First-principles data

compound	space group	case	measured	theory	remark	result
AgIn₂SbTe₂	Cm	no spin	-	r2SCAN+rVV10	-	energy of formation -0.27 eV/atom
Ba₂₄HfMo₇O₄₈	P1	-	-	DFT-HSE06	-	calculated band gap 2.06 eV
monoclinic tantalum(IV) telluride	C2/m	-	density 9.4 g/cm³ (monoclinic, 298 K)	r2SCAN+D4	-	density 8.92 g/cm³; energy above competing phases -41 meV/atom; states at Fermi level 0.35 per eV per atom
AgGaTe₂ (silver gallium ditelluride)	I4̄2d	-	band gap 1.32 eV	evGW0 from r2SCAN	-	least direct gap by evGW0 1.53 eV
CuInTe2	I-42d	(110) surface	-	r2SCAN+rVV10	-	ionization energy 4.83 eV
Cu10Hg3Zn2Sn5S20	C2	-	-	DFT-r2SCAN	-	shear modulus 27 GPa; Young's modulus 73 GPa
Ni₂RhS₄	Imma	-	-	DFT-r2SCAN	-	bulk modulus 95 GPa
MnSn₄(001) slab	I4/mmm	-	-	DFT-r2SCAN	-	adsorption energy of whole H2O in r2SCAN -0.14 eV
Ta3Al	Cmcm	(110) surface	-	DFT-r2SCAN	on (110), with the saddle 0.53 eV below the gas	barrier to splitting gaseous NH3 in r2SCAN 0.00 eV
Cd₂Ge₂As₃P(201̄) slab	C2	-	-	DFT-r2SCAN	-	surface energy 0.69 J/m2
PtIn(112̄0) slab	P6₃/mmc	-	-	DFT-r2SCAN	-	surface energy 1.14 J/m2
Ru₄Ir₃	P6₃/mmc	no spin	-	DFT-r2SCAN	-	density 16.86 g/cm³; cohesive energy 6.69 eV/atom; states at Fermi level 0.809 per eV per atom
Ba₃In₂O₅Cl₂	I4/mmm	-	-	evGW0	-	calculated band gap 3.62 eV
Zr₆O₂N	Pnnm	Liᵢ	-	DFT-r2SCAN	with one O atom pushed out of its site	voltage for one added Li atom -2.43 V; volume that one added Li atom takes up 17.6 Å³
Mg₄ZnS₅(312) slab	I4̄	-	-	DFT-r2SCAN	-	surface energy 0.65 J/m2
As₂TeSe₂	P2₁/c	-	-	DFT-r2SCAN	-	density 4.88 g/cm³; energy above competing phases -3 meV/atom; cohesive energy 2.71 eV/atom
antifluorite dirubidium telluride	Fm3̄m	-	Rb2Te (phase not stated): density 3.62 g/cm³ (pycnometric)	DFT-r2SCAN	-	density 3.17 g/cm³; energy above competing phases -168 meV/atom; cohesive energy 2.46 eV/atom
CaGeN	R3̄m	-	-	DFT-r2SCAN	-	density 3.87 g/cm³; energy above competing phases 84 meV/atom; cohesive energy 4.31 eV/atom
CdIn₂GeAs₄	I4̄	-	-	r2SCAN+rVV10	-	net moment 0.00 μB/atom
Ti₃SiO(131) slab	Cmcm	-	-	r2SCAN+rVV10	-	surface energy 2.19 J/m2
Na₂ZnGeO₄	Pc	-	-	DFT-HSE06	-	calculated least direct gap 4.62 eV
Ba2SiS4	P21/m	-	-	DFT-r2SCAN	-	energy of formation -1.90 eV/atom
Rh₅Ge₃	Pbam	-	-	DFT-r2SCAN	-	net moment 0.00 μB/atom
NaInTe₂	I4/mcm	-	volume 31.53 Å³/atom (diffraction)	DFT-HSE06	-	volume 31.6 Å³/atom
Sc₂Ge₂O₇ (scandium digermanate)	P2₁/m	-	-	r2SCAN+rVV10	-	shear modulus 63 GPa; Young's modulus 161 GPa
HfCuGe(112) slab	I4/mmm	-	-	PET-MAD, on structures that it relaxed and DFT didn't	on (112), next to Ge and Hf	barrier to splitting gaseous H2 by a learned potential, which relaxed the structures 0.08 eV; barrier to splitting adsorbed H2 by a learned potential, which relaxed the structures 0.45 eV; transition-state energy for splitting H2 by a learned potential, which relaxed the structures 0.08 eV
WReB	Fmmm	(100) surface	-	DFT-r2SCAN	-	surface energy 3.13 J/m2
Si₂Se	Cmcm	-	-	r2SCAN+rVV10	-	volume 22.8 Å³/atom
rock-salt tantalum monocarbide(100) slab	-	sites: 1	-	RPA, on RPBE's structures	-	adsorption energy of CO in the RPA -0.57 eV
Sr₇Cu₈RhO₁₆	I4/mmm	-	-	r2SCAN+U	-	energy of formation -1.76 eV/atom
Ga₁₆Te₈Se₃₁S(101̄) slab	Cm	-	-	DFT-r2SCAN	-	surface energy 0.23 J/m2
Cd3ZnTe4	I-42m	-	-	QSGW with the vertex	-	band gap by QSGW with the vertex 2.03 eV; least direct gap by QSGW with the vertex 2.03 eV